Computed values

formula  space group  case  functional  remark  result  expt.
Ga₃Al₂P₂As₃  #5  -  DD-PBE0  -  calculated max. energy gap near EF 2.014 eV; calculated gap between the highest occupied and lowest unoccupied levels 2.014 eV  -
MgCdTe₂  #1  mercury dopant on a cadmium site (HgCd) (site 1 of 2), site fraction 1/8  M06  -  calculated max. energy gap near EF 2.665 eV; calculated gap between the highest occupied and lowest unoccupied levels 2.665 eV  -
MgZn₅O₆  #3  neutral zinc vacancy (VZn) (site 3 of 3), supercell of 24 atoms  PBEsol  doubtful: it relaxed to a cell whose proportions differ from the given one's by over 8%  calculated max. energy gap near EF 1.231 eV; calculated gap between the highest occupied and lowest unoccupied levels 0.000 eV  -
cesium tetrachloromanganate(II) (Cs₂MnCl₄)  #12  antimony dopant on a manganese site (SbMn), site fraction 1/4  HSE06  -  calculated max. energy gap near EF 1.829 eV; calculated gap between the highest occupied and lowest unoccupied levels 0.477 eV; net spin magnetisation per cell 4 μ_B; maximum local spin moment 4.528 μ_B  -
wolframite-type magnesium tungsten oxide  #13  germanium dopant on a tungsten site (GeW), site fraction 1/8  r2SCAN  doubtful  calculated max. energy gap near EF 2.450 eV  undoped MgWO4 (wolframite, P2/c): band gap = 4.06 eV (direct, optical absorption)
Ga₂Al₅PAs₆  #8  -  OFR2  -  calculated max. energy gap near EF 1.530 eV; calculated gap between the highest occupied and lowest unoccupied levels 1.530 eV  -
Cs₂MgPb  #63  -  HSE06  -  calculated max. energy gap near EF 0.440 eV; calculated gap between the highest occupied and lowest unoccupied levels 0.440 eV  -
SrY₂Te₄  #63  selenium dopant on a tellurium site (SeTe) (next to 4 Y), site fraction 1/16  HSE06  -  calculated max. energy gap near EF 1.177 eV; calculated gap between the highest occupied and lowest unoccupied levels 1.177 eV  -
RbSbTe₂  #166  neutral tellurium vacancy (VTe), supercell of 28 atoms  TPSSh  -  calculated max. energy gap near EF 0.946 eV; calculated gap between the highest occupied and lowest unoccupied levels 0.946 eV  -
CdI2-type nickel dioxide  -  -  optB88-vdW  -  calculated max. energy gap near EF 0.747 eV; calculated gap between the highest occupied and lowest unoccupied levels 0.747 eV  -
barium aluminum tantalate (Ba₂AlTaO₆)  #225  neutral oxygen vacancy (VO), supercell of 40 atoms  HSE06  -  calculated max. energy gap near EF 3.240 eV; calculated gap between the highest occupied and lowest unoccupied levels 1.635 eV  -
Hf₃ZrS₅Se₃  #156  neutral antisite sulfur on the selenium sublattice (SSe) (site 2 of 3), supercell of 36 atoms  r2SCAN+D3(BJ)-ATM  -  calculated max. energy gap near EF 0.464 eV; calculated gap between the highest occupied and lowest unoccupied levels 0.464 eV  -
Ga₅PAs₃Sb  #160  silicon dopant on an arsenic site (SiAs) (site 1 of 3), site fraction 1/12  HSE06  -  calculated max. energy gap near EF 0.413 eV; calculated gap between the highest occupied and lowest unoccupied levels 0.000 eV  -
cubic double perovskite strontium aluminum tantalate  -  indium dopant on a strontium site (InSr), site fraction 1/8  GW (G₀W₀@r2SCAN)  -  calculated max. energy gap near EF 2.576 eV; calculated gap between the highest occupied and lowest unoccupied levels 1.624 eV  -
cubic perovskite CsVF₃  -  neutral fluorine vacancy (Vac_F), supercell of 40 atoms  r2SCAN+D3(BJ)  -  calculated max. energy gap near EF 1.084 eV; calculated gap between the highest occupied and lowest unoccupied levels 1.084 eV  -
potassium magnesium chloride (KMgCl₃)  #127  selenium dopant on a chlorine site (SeCl) (4-fold site), site fraction 1/24  r2SCAN0  -  calculated max. energy gap near EF 3.066 eV; calculated gap between the highest occupied and lowest unoccupied levels 2.839 eV; net spin magnetisation per cell 1 μ_B; maximum local spin moment 0.633 μ_B  -
BiTlF₆  #148  tin dopant on a bismuth site (SnBi), site fraction 1/4  HSE06  -  calculated max. energy gap near EF 3.012 eV; calculated gap between the highest occupied and lowest unoccupied levels 0.000 eV; net spin magnetisation per cell 0.996 μ_B; maximum local spin moment 0.153 μ_B  -
In6GaP4As3  P1  neutral In vacancy (site 1 of 6), 28-atom cell  HSE06  -  calculated max. energy gap near EF 0.396 eV; calculated gap between the highest occupied and lowest unoccupied levels 0.000 eV  -
CaIrO3-type magnesium metasilicate  -  germanium dopant on a magnesium site (GeMg), site fraction 1/6  r2SCAN  -  calculated max. energy gap near EF 4.013 eV; calculated gap between the highest occupied and lowest unoccupied levels 4.013 eV  undoped MgSiO3 (enstatite, Pbca): band gap = 8.8 eV (300 K, normal-incidence specular reflectance)
BaCa₂Ti₂H₁₄  #139  neutral hydrogen vacancy (VH) (4-fold site), supercell of 38 atoms  HSE06  -  calculated max. energy gap near EF 1.920 eV; calculated gap between the highest occupied and lowest unoccupied levels 0.690 eV; net spin magnetisation per cell 1 μ_B; maximum local spin moment 0.238 μ_B  -
In₇AlP₄As₄  #35  neutral arsenic vacancy (VAs) (next to 4 In), supercell of 32 atoms  r2SCAN  -  calculated max. energy gap near EF 0.517 eV; calculated gap between the highest occupied and lowest unoccupied levels 0.000 eV  -
ScAg₂ZnF₇  #44  -  TPSSh  -  calculated max. energy gap near EF 3.134 eV; calculated gap between the highest occupied and lowest unoccupied levels 3.134 eV  -
CuO₂F₂  #12  -  HSE06+D3(BJ)  -  calculated max. energy gap near EF 3.238 eV; calculated gap between the highest occupied and lowest unoccupied levels 3.238 eV; maximum local spin moment 0.830 μ_B  -
SrBi₂SnO₆  #146  lead dopant on a tin site (PbSn), site fraction 1/4  r2SCAN+D3(BJ)  -  calculated max. energy gap near EF 2.342 eV; calculated gap between the highest occupied and lowest unoccupied levels 2.342 eV  -
calcium fluoride (CaF₂)  #225  manganese dopant on a calcium site (MnCa), site fraction 1/8  HSE06  -  calculated max. energy gap near EF 6.981 eV; calculated gap between the highest occupied and lowest unoccupied levels 6.981 eV; net spin magnetisation per cell 5 μ_B; maximum local spin moment 4.619 μ_B  undoped CaF2 (fluorite, Fm-3m): band gap = 12.0 eV
SrCaCu2F8  I-4  In substituting for Cu (site 2 of 2), 1 in 8  PBEsol  -  calculated max. energy gap near EF 2.099 eV; calculated gap between the highest occupied and lowest unoccupied levels 0.165 eV  -
Sn₂TiO₄  #135  silicon dopant on a titanium site (SiTi), site fraction 1/4  PBEsol+U  -  calculated max. energy gap near EF 1.129 eV; calculated gap between the highest occupied and lowest unoccupied levels 1.129 eV  Sn2TiO4 (P42/mbc): optical gap = 1.5 eV (roughly, the onset of the photovoltage, at an unstated temperature, by surface photovoltage spectroscopy, on a powder)
Ba3ZnN2O  P4/mmm  -  HISS  -  calculated max. energy gap near EF 1.607 eV; calculated gap between the highest occupied and lowest unoccupied levels 1.607 eV  -
Hg₂Zn₂OF₆  #227  neutral oxygen vacancy (VO), supercell of 44 atoms  AM05  -  calculated max. energy gap near EF 1.392 eV; calculated gap between the highest occupied and lowest unoccupied levels 1.392 eV  -
RbIn5S8  C2/m  -  HSE06  -  calculated max. energy gap near EF 2.372 eV; calculated gap between the highest occupied and lowest unoccupied levels 2.372 eV  -
Sc₄In₂AlN₇  #44  neutral antisite aluminum on the indium sublattice (AlIn) (site 1 of 2), supercell of 28 atoms  optB88-vdW  -  calculated max. energy gap near EF 1.250 eV; calculated gap between the highest occupied and lowest unoccupied levels 1.250 eV  -
Rb₃KAg₂Sb₂  #6  tellurium dopant on an antimony site (TeSb) (site 2 of 2), site fraction 1/8  HSE06  -  calculated max. energy gap near EF 1.130 eV; maximum local spin moment 0.050 μ_B  -